Zr₂Se in P6₃/mmc by r²SCAN -> average volume per atom 21.9 Å3/atom [lab value: Zr2Se (Pnnm): volume = 19.98 Å³/atom (diffraction)]
CdRh₂S₄ in Fd3̄m by r²SCAN -> average volume per atom 18.9 Å3/atom